Calculated properties

rhombohedral potassium chromium sulfide (KCrS₂) (R3̄m), neutral sulfur self-interstitial, 28 atoms per supercell, pure elements as reference / SevenNet-0 (machine-learned potential) / E_form 1.27 eV
Au (Fm-3m) / LDA / density of states within about 0.2 eV of the Fermi energy 0.299 states/eV per atom / Fermi velocity averaged over the Fermi surface 13.03 10⁵ m/s
TiO2 (Pnma), (001) surface, 4.5 Å film / Buckingham (force field) / γ_surf 0.73 J/m2; vs experiment: TiO2 (rutile, P42/mnm): mean surface energy = 2.2 J/m² (surface enthalpy)
S-phase MgCuAl₂, lithium dopant on a magnesium site, 1/12 substitution / r²SCAN+D3(BJ)-ATM / density of states within about 0.4 eV of the Fermi energy 0.251 states/eV per atom
trigonal ordered W₀.₅Mo₀.₅Te₂ (P3̄m1), neutral tungsten self-interstitial, 36 atoms per supercell, pure elements as reference / vdW-DF-C09 (remark: doubtful: it includes the strain energy of another functional's geometry) / E_form 3.03 eV
rhombohedral ordered AlP₀.₈As₀.₂(112̄0) surface (R3m), 3.9-Å-thick slab / PBE / electron affinity 3.74 eV
Ag4WO4 (I4/mmm), (001) surface, 9.7 Å film / PBEsol / calculated minimum vertical band gap 1.400 eV
Ca2SeTe (R3m) / r2SCAN / lattice parameter a 4.804 angstrom / c 23.84 angstrom / theoretical density 2.998 g/cm³ / mean NN distance 2.903 angstrom / shortest interatomic distance 2.846 angstrom
L10 AuCu(110) surface, 16.0-Å-thick slab / PET-MAD-S 1.6 (machine-learned potential) / γ_surf 1.31 J/m2
wurtzite CdO(112̄0) surface, 7.3-Å-thick slab / LDA / IP 6.32 eV
trigonal WSSe (P3̄m1) / HSE06@PBE / calculated bandgap 1.16 eV; vs experiment: WSSe (P3m1): optical gap = 1.84 eV (film, 1 layer, photoluminescence band centre)
Ag6GaSn (P-6m2) / PBEsol / formation energy from the elements -0.03 eV atom⁻¹
monoclinic ordered Hf₀.₅Ti₀.₅S₂ (P2/m), two-dimensional (2D) nanosheet, 2-layer slab / r²SCAN+D3(BJ) (remark: doubtful) / electron effective mass m* 0.48 m₀
hexagonal Sr₃BPO₃ (P6₃/mmc), sulfur dopant on a phosphorus site, x_S = 12.5% / RPBE (remark: doubtful) / total magnetization of the cell 0.004 μB / largest local spin magnetic moment μ_spin 0.000 μB
HgMg3S2Se2 (P1) / PBE / lattice parameter a 4.197 angstrom / cell length b 7.231 angstrom / c 7.219 angstrom / theoretical density 3.988 g/cm³ / mean NN distance 2.511 angstrom / average distance from Mg to its 4 nearest neighbors 2.533 angstrom
monoclinic tin silicide (SnSi₁₁) (Cm) / PET-OMAD-S (machine-learned potential) / formation energy from the elements 0.05 eV atom⁻¹
TiMo3CN3 (P3m1), neutral Ti-on-Mo antisite (site 3 of 3), 32-atom cell / r2SCAN / mean outward NN displacement Δr around the defect -0.007 angstrom / maximum atomic displacement in the host lattice 0.019 angstrom
orthorhombic molybdenum chromium silicide (MoCr₂Si₆) (C222), (001) face, 19.3-Å-thick slab / PBE (remark: doubtful) / work function Φ 4.22 eV
C54 TiSi₂ / PBE / lattice parameter a 4.802 angstrom / cell length b 8.258 angstrom / c 8.568 angstrom; vs experiment: a = 4.8, b = 8.27, c = 8.55 Å (quoted from Rosenkranz and Frommeyer, on the paper's own axes)
monoclinic indium gallium selenide (In₅GaSe₆) (Cm), two-dimensional (2D) nanosheet, 1-layer / HSE06@PBE / calculated minimum vertical band gap 2.426 eV
orthorhombic Fe-Co compound Fe₃Co₂(010) surface (Fmmm), 3.9-Å-thick slab / EAM (force field) / γ_surf 1.70 J/m2
trigonal Cr₃TaCN₃(112̄0) surface (P3m1), 5.5-Å-thick slab / PBEsol (remark: doubtful) / mean NN distance 1.901 angstrom / slab thickness between the outermost nuclei 4.333 angstrom / shortest interatomic distance 1.834 angstrom
trigonal BaSb₂O₆(112̄0) surface (P3̄1m), 10.8-Å-thick slab / PBE0@PBE / calculated minimum vertical band gap 4.629 eV
CrB-type CaSi / r2SCAN / density of states within about 0.2 eV of the Fermi energy 0.381 states/eV per atom / Fermi velocity averaged over the Fermi surface 3.991 10⁵ m/s
orthorhombic perovskite BaTiO₃, neutral vacancy on the titanium sublattice, -2.4% biaxial strain in the (001) plane, 30-atom supercell / PBEsol (remark: doubtful) / total magnetization of the cell 3.959 μB / largest local spin magnetic moment μ_spin 0.392 μB
marcasite NaO₂(010) surface, 8.3-Å-thick slab / PBEsol / mean NN distance 1.663 angstrom / slab thickness between the outermost nuclei 6.582 angstrom / shortest interatomic distance 1.333 angstrom
cubic titanium silicide (TiSi) (Fm3̄m) / PBEsol / lattice parameter a 5.037 angstrom / theoretical density 3.949 g/cm³ / mean NN distance 2.518 angstrom / shortest interatomic distance 2.518 angstrom; vs experiment: TiSi (yeite, FeB type, Pnma): density = 4.24 g/cm³ (single crystal, calculated from EBSD cell and empirical formula)
monoclinic InAlAsSb (Pm) / PBE / atomic volume 29.8 Å³ per atom
rhombohedral GeSiCSn(112̄0) surface (R3m), 9.3-Å-thick slab / PBE / work function Φ 4.47 eV
FeSi-type CoSi, neutral cobalt antisite on the silicon site, 32-site supercell / PBEsol (remark: doubtful: the moment doesn't fit the electron count, so bands are partly filled on this k-mesh) / calculated HOMO-LUMO energy gap ΔE_HL 0.000 eV
trigonal ordered Si₀.₁₂₅Ge₀.₈₇₅ (P3m1), antimony dopant on a germanium site (site 5 of 7), 1/28 substitution / PBE (remark: doubtful: it includes the strain energy of another functional's geometry) / substitution energy 0.56 eV
monoclinic indium gallium aluminum antimonide (InGa₂Al₃Sb₆) (Cm) / HSE06@PBE / calculated bandgap 1.03 eV